Simulation summary

| Crystal | Symmetry | Case | Method | Remark | Result | observed |
|---|---|---|---|---|---|---|
| Ti₆MoCo₅ | Cmmm | (010) surface, 6.3 Å thick | DFT-r2SCAN | doubtful | electronic density of states near the Fermi level (within about 0.2 eV) 0.669 states/eV per atom | - |
| LaLuO3 | P63/mmc | (11-20) surface, 7.6 Å film | DFT-HSE06 | - | calculated smallest direct gap 4.019 eV | LaLuO3 (Pnma): optical gap 5.6 eV (at an unstated temperature, on a single crystal) |
| Ta₄InC₂As | P6̄m2 | neutral In_{As}, pure-element reservoirs, 32-atom supercell | DFT-PBEsol | - | defect formation energy 2.0 eV | - |
| Fe₂Ni₁₀AsP | I4/mmm | - | mBEEF | doubtful: it includes the strain energy of another functional's geometry | formation energy referenced to the P4/mmm phases of FeNi₅P and FeNi₅As 4.403 meV atom⁻¹ | - |
| Ti13Mo13Si2C24 | P1 | far pair | PET-MAD-S 1.6 (machine-learned potential) | doubtful: the cells may differ in a second way, such as a distortion that only some of them made, so their differences needn't come from the stated change | pair association energy (negative favors association) -1.265 eV | - |
| Cu2SiTe4 | I-42m | neutral Cu vacancy, 35-atom cell | DFT-PBEsol | - | electronic density of states near the Fermi level (within about 0.4 eV) 0.605 states/eV per atom | - |
| PtPd14Bi | Amm2 | - | MS0 | - | electronic density of states near the Fermi level (within about 0.4 eV) 1.417 states/eV per atom | - |
| V2AlC MAX phase | P63/mmc | - | mBEEF | - | electronic density of states near the Fermi level (within about 0.4 eV) 0.538 states/eV per atom | - |
| YMnGeO₅ | P1̄ | Al_{Ge}, on 1 of 4 sublattice sites | SOGGA11 | doubtful: it includes the strain energy of another functional's geometry | substitution energy -2.9 eV | - |
| rubidium tetrabromoaurate | P2₁/c | (001) surface, 8.7 Å thick | mBEEF | doubtful: it includes the strain energy of another functional's geometry | surface energy 0.1 J/m^2 | - |
| ordered In₀.₅Al₀.₅S | Ima2 | - | mBEEF | - | electron band mass 0.38 m₀ | - |
| ordered Hf₀.₅Ti₀.₅Ge₂ | Amm2 | - | AM05 | doubtful: it includes the strain energy of another functional's geometry | heat of formation -0.5 eV atom⁻¹ | - |
| CASN | P2₁ | - | DFT-HSE06 | - | heat of formation -1.4 eV atom⁻¹ | - |
| antimony sulfide | P1̄ | Pb_{Sb} (site 3 of 4), on 1 of 16 sublattice sites | DFT (LDA) | doubtful: the cells may differ in a second way, such as a distortion that only some of them made, so their differences needn't come from the stated change | calculated largest E_g near the Fermi energy 1.218 eV | undoped Sb2S3 (stibnite, Pnma): band gap 1.72 eV |
| Mg₁₄AlSn | P312 | neutral V_{Mg} (next to 1 Al, 10 Mg and 1 Sn), simulation box of 48 atoms | BEEF-vdW | - | electronic density of states near the Fermi level (within about 0.4 eV) 0.447 states/eV per atom | - |
| La₆NSe₃S₂ | C2/m | (010) surface, 6.1 Å thick | r²SCAN+D4+SOC | - | electron work function 2.7 eV | - |